Compound	Space group	Functional	Volume [Å³/atom]	experimental value
tetragonal NaO₆W₂	P4/mmm, #123	r2SCAN meta-GGA	13	-
rhombohedral BiInSSe₂	R3m, #160	r²SCAN+rVV10	26	-
cubic AsPdSe	P2₁3, #198	r2SCAN meta-GGA	19	volume = 18.87 Å³/atom (diffraction)
tetragonal ytterbium nickel borocarbide	I4/mmm, #139	r2SCAN meta-GGA	11	-
tetragonal CaCsH₄Pd₂	P4/mmm, #123	r2SCAN meta-GGA	15	-
Pa3Tc3Ga8	Immm	r2SCAN meta-GGA	18	-
orthorhombic neodymium tantalate	Cmc2₁, #36	r2SCAN meta-GGA	13	NdTaO4 (C2/c): volume = 13.12 Å³/atom (diffraction)
SrLaON	I41md	r²SCAN+rVV10	18	-
KAcO2	R-3m	r²SCAN+rVV10	20	-
rhombohedral BiCuI₆Li₂	R3, #146	r²SCAN+D4	35	-
trigonal Pt₂S₃Tl	P3̄m1, #164	r²SCAN+rVV10	21	-
rhombohedral Au₃Rb₃Sb₂	R3̄m, #166	r2SCAN meta-GGA	34	volume = 32.49 Å³/atom (diffraction)
schafarzikite-type MgO₄Sb₂	-	r2SCAN meta-GGA	15	-
monoclinic GeNaS₄Y	P2₁, #4	r2SCAN meta-GGA	24	-
PbFCl-type lanthanum oxychloride	-	r2SCAN meta-GGA	20	volume = 19.47 Å³/atom (293 K, diffraction)
chalcopyrite copper aluminum diselenide	I4̄2d, #122	r2SCAN meta-GGA	22	volume = 21.54 Å³/atom (diffraction)